r²SCAN+rVV10 gives chalcostibite copper antimony disulfide (remark: the highest polar mode's) a TO phonon at Γ of 347 cm⁻¹.
rVV10 predicts that monazite-type strontium selenate has a lattice constant a of 6.937 Å, a lattice constant b of 7.406 Å, a lattice constant c of 8.736 Å and a cell angle β of 127.20 degrees. In the lab, it shows b = 7.34 Å (single crystal, single-crystal X-ray diffraction, on the paper's own axes).
r2SCAN gives C14 HfAl2 a cohesive energy of 5.03 eV per atom.
PBEsol predicts that CsCl-type TlBr [Pm-3m] (remark: without LO-TO splitting) has a top optical phonon of 38 cm⁻¹. Measurements on TlBr (Pm-3m) find a zone-centre TO phonon of 43 cm⁻¹ (infrared reflectivity oscillator fit).
revTPSS predicts that topaz-OH (Al2SiO4(OH)2) [Pnma] has a computed band gap of 5.47 eV.
RPBE predicts that B20 RuGe [P2_13] has a lattice constant a of 4.921 Å. Experiment gives RuGe (P213) a = 4.85 Å (cubic).
PBE0 predicts that 1T-ZrS2 [P-3m1] has a static permittivity of 25.6. As measured, ZrS2 (P-3m1) has a static permittivity of 34.5 (CdI2 type, in the basal plane, 298 K, from oscillator fit to reflectance, infrared reflectance).
BEEF-vdW predicts that α-silver gallium oxide [R-3m] has a bulk modulus of 127 GPa. Experiment gives it a bulk modulus of 169 GPa (3-layer polytype, powder, synchrotron XRD to 9.7 GPa).